Calculated properties

Within GW (G0W0@PBE), Li2HfMoO6 in R3 is found to have a theoretical electronic band gap of 4.9 eV.

tetragonal BaLi2Se2 in No. 139 was studied in GW (G0W0@PBE), where its theoretical electronic band gap equals 3.0 eV.

Within rSCAN, tetragonal NiRu in No. 123 is found to have a theoretical electronic band gap of 0.0 eV.

Within hybrid DFT (HSE06), a two-dimensional structure of Sb2SeTe2 (both in-plane lattice constants changed by +4.8%) is found to have a theoretical electronic band gap of 0.6 eV.

monoclinic InGa4Al3N8 in No. 8 (+3% strain along the [001] axis, no transverse cell relaxation) was studied in DFT-PBE, where its theoretical electronic band gap equals 1.5 eV.

orthorhombic MnSeO4 in No. 63 (ferromagnetic configuration) was studied in r2SCAN0, where its theoretical electronic band gap equals 3.4 eV.

As measured, ZnS (F-43m) has a band gap of 3.6 eV (β, 0 K). sphalerite (ZnS) was studied in HSE06@PBE, where its theoretical electronic band gap equals 3.4 eV.

Measurements on Al7As4Sb3 (alloy, F-43m) find a band gap of 1.64 eV (film, photocurrent spectrum). Within DFT-PBE, rhombohedral Al7As4Sb3 in No. 160 (+0.5% (0001) biaxial strain) is found to have a theoretical electronic band gap of 0.5 eV.

trigonal TiPt2Se6 in No. 164 (+2.4% (0001) biaxial strain) was studied in GFN1-xTB (tight binding), where its theoretical electronic band gap equals 0.0 eV.

Within DFT (LDA), rhombohedral NiAl4 in No. 166 is found to have a theoretical electronic band gap of 0.0 eV.

GaAl2PAs2 in P3m1 was studied in HSE06@PBE, where its theoretical electronic band gap equals 2.0 eV.

tetragonal Sc2InAlN4 in No. 123 (lattice parameters set to Sc2GaAlN4 values) was studied in DFT-PBE, where its theoretical electronic band gap equals 0.8 eV.

Within HSE06@PBE, orthorhombic In2GaP2As in No. 44 is found to have a theoretical electronic band gap of 1.4 eV.

trigonal GeSi3 in No. 156 (+2% (10-10) biaxial strain) was studied in hybrid DFT (HSE06), where its theoretical electronic band gap equals 0.8 eV.

In the lab, CuBS2 (I-42d) shows a band gap of 3.61 eV (powder, UV-Vis diffuse reflectance). Within hybrid DFT (HSE06), tetragonal CuBS2 in No. 122 is found to have a theoretical electronic band gap of 2.8 eV.

A two-dimensional structure of HfZrO3Te (uniaxial strain εxx = +2%, x ∥ shortest lattice vector) was studied in HSE06@PBE, where its theoretical electronic band gap equals 1.1 eV.